{"compound": "Hf4 Sb4 Ta1", "space_group": "I4/m, No. 87", "method": "DFT-PBEsol", "atomic volume [Å³/atom]": 23}
{"compound": "Al1 Ga3 Ge4 O14", "space_group": "P1, No. 1", "method": "SevenNet-l3i5 (machine-learned potential)", "atomic volume [Å³/atom]": 12}
{"compound": "L12 TiRh₃", "method": "CHGNet 0.3.0 (machine-learned potential)", "atomic volume [Å³/atom]": 14, "measured": "volume 13.96 Å³/atom (diffraction)"}
{"compound": "Al4 As1 Cd1 P3 S1", "space_group": "Pm, No. 6", "method": "DFT-r2SCAN", "atomic volume [Å³/atom]": 22}
{"compound": "Ga2 La1 Pd2", "space_group": "P4/nmm, No. 129", "method": "DFT-PBEsol", "atomic volume [Å³/atom]": 19}
{"compound": "Cu2 Ge1 S2 Te2 Zn1", "space_group": "Fmm2, No. 42", "method": "DFT-r2SCAN", "atomic volume [Å³/atom]": 23}
{"compound": "Al1 Ga1 In2 O6", "space_group": "P1, No. 1", "method": "DFT-r2SCAN", "atomic volume [Å³/atom]": 12}
{"compound": "YNiF5", "space_group": "C2/c", "method": "DFT-HSE06", "remark": "not the ground state", "atomic volume [Å³/atom]": 14}